{"formula": "ordered Ga0.5Al0.5P(100) surface", "sg": "P-4m2, No. 115", "case": "5.8-Å-thick slab", "xc": "PBEsol+D3", "ionization energy [eV]": 5.61}
{"formula": "GeSn2N4", "sg": "Pm, No. 6", "case": "S substituting for N (site 8 of 8), 1-in-16 replacement", "xc": "DFT (LDA)", "remark": "doubtful: it includes the strain energy of another functional's geometry", "substitution energy [eV]": 1.25}
{"formula": "ScNbC2", "sg": "R-3m, No. 166", "case": "neutral Sc vacancy, in-plane biaxial strain of +1%, (0001) orientation (pseudocubic {111}), 28-atom simulation cell, elemental phases as reference", "xc": "DFT-PBE", "remark": "doubtful: it includes the strain energy of another functional's geometry", "formation energy [eV]": 7.62}
{"formula": "CdBiO2Cl", "case": "neutral Bi vacancy in a sheet, 20-atom cell, from the pure elements", "xc": "DFT-PBEsol", "formation energy [eV]": 6.46}
{"formula": "ordered GaAl0.5In0.5O3", "sg": "R3, No. 146", "xc": "DFT-r2SCAN", "formation energy [eV/atom]": -2.29}
{"formula": "ordered Si0.5Ge0.5", "sg": "R-3m, No. 166", "case": "neutral H interstitial, 52-atom simulation cell, Ge-rich chemical potentials", "xc": "LAK", "remark": "doubtful: it includes the strain energy of another functional's geometry", "formation energy [eV]": 1.74}
{"formula": "Sn3Si5GeC9", "sg": "P31m, No. 157", "xc": "SevenNet-0 (machine-learned potential)", "shear modulus (Hill average) [GPa]": 95.79, "Young's modulus (Hill average) [GPa]": 244.9, "highest zone-centre vibration of the computed cell [cm⁻¹]": 787.6, "energy of mixing from SnSi2C3 and SnGe2C3 in the P3m1 structure [meV/atom]": -2.294}
{"formula": "ordered Ge0.25Si0.75O2", "sg": "Immm, No. 71", "case": "Ag substituting for Si (site 1 of 2), 1-in-9 replacement", "xc": "DFT-PBEsol", "remark": "doubtful", "net spin moment of the cell [μB]": 0.499, "largest spin moment on one atom [μB]": 0.193}
{"formula": "BaMn2Sb2(101) surface", "sg": "I4/mmm, No. 139", "case": "8.4-Å-thick slab", "xc": "DFT-PBEsol", "remark": "not the ground state", "surface energy [J/m2]": 0.59}
{"formula": "Bi2V2O7Cl", "sg": "P1, No. 1", "case": "two solute atoms far from each other", "xc": "PBE0", "calculated gap between filled and empty levels [eV]": 3.350, "net spin moment of the cell [μB]": 2, "largest spin moment on one atom [μB]": 0.717}
{"formula": "2H-PbI2", "case": "two-dimensional (2D) nanosheet, 1L", "xc": "DFT (LDA)", "ionization energy [eV]": 6.57}
{"formula": "cuprite (Cu2O)", "case": "N substituting for O, 1-in-8 replacement", "xc": "DFT-PBEsol", "substitution energy [eV]": 2.34}
{"formula": "ordered W0.5Mo0.5Ge0.5Si1.5", "sg": "P4mm, No. 99", "xc": "MACE-MPA-0 (machine-learned potential)", "volume [Å³/atom]": 14.0}
{"formula": "ZrSnSSe3", "sg": "P3m1, No. 156", "xc": "rev-vdW-DF2", "calculated widest gap near the Fermi level [eV]": 0.315, "calculated gap between filled and empty levels [eV]": 0.315}
{"formula": "MoSeTe", "sg": "P21/m", "case": "sheet, 5 layers", "xc": "PBE+D3(BJ)", "mean distance to the nearest neighbour [Å]": 2.603, "height between the outermost atoms [Å]": 29.89, "mean spacing of the layers [Å]": 6.543}
{"formula": "wurtzite ZnO", "sg": "P63mc", "case": "(10-10) surface, 8.5 Å film", "experiment": "ionisation energy 8 eV ((10-10) face)", "xc": "DFT-PBE", "ionization energy [eV]": 5.82}